First-principles data

## AlGaSb₂ (space group No. 115)
DFT (PBE) results
volume per atom: 30 A^3/atom

## BiAs (space group R3m)
DFT (PBE) results
volume per atom: 29 A^3/atom

## BiInSb₂Te₆ (space group No. 8)
PBE+D3(BJ) results
volume per atom: 32 A^3/atom

## Ag₂HN (space group No. 160)
DFT (PBE) results
volume per atom: 14 A^3/atom

## Ag₂Se (space group No. 225)
DFT (PBEsol) results
volume per atom: 21 A^3/atom
measured: Ag2Se (P212121): volume 19.80 Å³/atom (diffraction)

## GaAl₄As₂P₃ (space group No. 1)
GFN1-xTB (tight binding) results
volume per atom: 22 A^3/atom

## Fe₄Mn₃Pt (space group No. 123)
DFT (PBE) results
volume per atom: 12 A^3/atom

## YLuTa₂O₈ (space group No. 3)
SevenNet-l3i5 (machine-learned potential) results
volume per atom: 13 A^3/atom

## Sn5SiGe6 (space group P31m)
DFT (PBEsol) results
volume per atom: 27 A^3/atom

## CoPtNi (space group No. 107)
DFT (PBEsol) results
volume per atom: 12 A^3/atom

## CdTe
DFT (PBE) results
volume per atom: 36 A^3/atom
measured: volume 34.01 Å³/atom (diffraction)

## Pt₁₂Pd₂Au (space group No. 12)
DFT (PBEsol) results
volume per atom: 15 A^3/atom

## AgC (space group No. 194)
DFT (PBEsol) results
volume per atom: 14 A^3/atom

## In₄AsSb₃ (space group No. 215)
PET-OMat-S (machine-learned potential) results
volume per atom: 35 A^3/atom

## rock salt PbSe (space group No. 225)
DFT (LDA) results
volume per atom: 27 A^3/atom
measured: volume 28.71 Å³/atom (diffraction)

## In₂Ga₂AlSb₃As₂ (space group No. 8)
MACE-MPA-0 (machine-learned potential) results
volume per atom: 30 A^3/atom